DFT results

| compound | symmetry | system | functional | theoretical band-gap energy [eV] | observed |
|---|---|---|---|---|---|
| MoSn2S6 | C2/m | +1% uniaxial strain along [100] | optB88-vdW | 0.00 | - |
| Fe2AsI | - | sheet, +1% uniaxial strain in its plane, at right angles to a shortest lattice vector | hybrid DFT (HSE06) | 0.00 | - |
| ordered Sc0.75In0.25N | R-3m | - | revPBE | 0.73 | - |
| GaBP2 | P-4m2 | - | DFT-PBE | 0.37 | - |
| In3Al2P4Sb | Cm | - | GW (G0W0@PBEsol) | 1.38 | - |
| cubic perovskite calcium titanium trioxide | - | - | DFT-PBEsol | 1.89 | CaTiO3 (Pnma): band gap 3.4 eV |
| ordered GeS0.25Se0.5Te0.25 | Pm | +1.5% biaxial strain in the (001) plane | rVV10 | 0.78 | - |
| ordered Cd0.5Hg0.5S0.5Te0.5 | P3m1 | -0.8% biaxial strain in the (0001) plane | hybrid DFT (HSE06) | 0.00 | - |
| Ga5AlP6 | P3m1 | +0.5% uniaxial strain along [1-100] | HSE06@PBE | 2.09 | - |
| L12 MgAg3 | - | - | DFT-PBE | 0.00 | - |
| Si7C | C2/m | +2.25% biaxial strain in the (001) plane, other dimensions held | DFT (r2SCAN) | 0.00 | - |
| InGaAlAs3 | Cm | - | HSE06@PBE | 0.75 | - |
| GeSn2C3 | P3m1 | - | DFT-PBE | 0.00 | - |
| carbon (C) | - | two-dimensional (2D) nanosheet, -1.5% uniaxial strain along a shortest lattice vector | DFT (LDA) | 0.00 | - |
| GaAlAsSb | R3m | - | DFT (LDA) | 0.28 | - |
| tin(II) oxide (SnO) | Cmc21 | at 2 GPa | SCAN | 1.27 | SnO (P4/nmm) at ambient pressure: band gap 0.7 eV (indirect, optical absorption) |
| Ag2SnHfO4 | Cm | - | LDA+U | 0.00 | - |
| Si2N2O | Cmc21 | at 20 GPa | DFT (LDA) | 5.44 | - |
| Al4Se3S | P3m1 | on the lattice of Ga4Se3S | PBE0@PBE | 2.35 | - |
| Ti2Si2MoC5 | R3m | - | DFT-PBE | 0.00 | - |
| Ge2SSe | Pmn21 | -0.5% uniaxial strain along [100] | GW (G0W0@PBE) | 1.09 | unstrained Ge2SSe (alloy, Pnma): band gap 1.28 eV (optical absorption) |
| α2-trititanium aluminide | - | +1.2% shear strain between [0001] and [1-100] | HSEsol | 0.00 | unstrained Ti3Al (P63/mmc): band gap 0 eV (metallic, no gap) |
| Zn4S2SeTe | P3m1 | P3m1 order with 30% unlike pairs | HSE06@PBE | 1.04 | - |
| MgZn5O6 | R3 | at 4 GPa | HSE06@PBE | 2.96 | - |